Simulation summary

| Crystal | Symmetry | System | lab value | Method | Remark | Volume [Å³ per atom] |
|---|---|---|---|---|---|---|
| Hf2Ge | I4/mcm | - | - | OFR2 | - | 18.8 |
| ordered In0.5Al0.5N | R-3m | - | - | PET-OMat-S (machine-learned potential) | - | 10.7 |
| HfSeTe | P-3m1 | - | - | optB88-vdW | - | 28.6 |
| BaCaBi2O4I2 | Amm2 | +3% biaxial strain in the (001) plane | - | SevenNet-0 (machine-learned potential) | - | 25.3 |
| ordered Sb2S0.5Se2.5 | C2/m | - | - | r2SCAN meta-GGA | doubtful | 29.4 |
| GaAlTe3 | Cmc21 | - | - | HSE06+D3(BJ) | - | 27.4 |
| K6OSI2 | Fm-3m | - | - | DFT (PBEsol) | - | 34.7 |
| RhCu2Zn4 | I4/mmm | - | - | PET-OMat-S (machine-learned potential) | - | 14.8 |
| Ti2CAs | P63/mmc | - | - | HISS | - | 12.9 |
| Zr4AgAl3 | Pmmm | - | - | TPSS | - | 19.2 |
| HgMg3Se3Te | P3m1 | +2.4% biaxial strain in the (11-20) plane | - | PET-OMat-S+D3(BJ) (machine-learned potential) | - | 28.8 |
| RbLiZnO2 | P3m1 | - | - | TM | - | 13.5 |
| MoP2 | Cmc21 | - | - | HSE12s | - | 14.3 |
| SrGaBS4 | P4/nbm | - | - | MACE-MPA-0 (machine-learned potential) | - | 22.5 |
| ordered In1.5Al0.5S3 | R3 | - | - | r2SCAN meta-GGA | - | 20.9 |
| Cr3Si-type Nb3Rh | - | - | volume = 16.73 Å³/atom (diffraction) | mBEEF | - | 16.7 |
| Sn2GeSi | Fmm2 | -1.5% biaxial strain in the (100) plane | - | GFN1-xTB (tight binding) | doubtful: it relaxed to a cell whose proportions differ from the given one's by over 8% | 27.8 |
| Pd2Ag2Zn | I4/mmm | - | - | DFT (PBEsol) | - | 15.0 |
| In2AlAs2Sb | I-4m2 | at 1.5 GPa | - | r2SCAN meta-GGA | - | 27.8 |
| RbNaMgO2 | C2/c | +1.5% biaxial strain in the (001) plane | - | DFT (PBEsol) | - | 16.2 |
| In4AsPSb2 | I-4 | +2% uniaxial strain along [001] | - | HSE06 hybrid DFT | - | 31.0 |
| Al3InAsBi3 | Pmm2 | - | - | HSE06 hybrid DFT | - | 31.0 |
| ordered Sn0.4Ge0.6 | R3m | - | - | DFT (PBEsol) | - | 27.5 |
| Cs2RbTlCl4 | I4/mmm | - | - | PET-OMat-S+D3(BJ) (machine-learned potential) | - | 38.5 |
| Au3Al | P4/mmm | - | - | optPBE-vdW | - | 17.5 |
| AuAlS2 | P63/mmc | - | - | DFT (PBEsol) | - | 19.0 |
| Sr2CaIn3Bi6 | C2/m | - | - | PET-MAD-S 1.6 (machine-learned potential) | - | 30.8 |
| BaAg2O2 | I41/amd | - | - | DFT (PBEsol) | - | 18.0 |
| Ba2CN2BrCl | Cm | - | - | SG4 | - | 25.1 |
| W3NbC2Si2 | P3m1 | - | - | PET-OMat-S (machine-learned potential) | - | 13.2 |
| InGa2P3 | I-4m2 | +3% biaxial strain in the (001) plane | - | DFT (PBEsol) | - | 22.4 |
| Na2TiTeO6 | R3 | -2.4% biaxial strain in the (0001) plane | - | r2SCAN meta-GGA | - | 12.0 |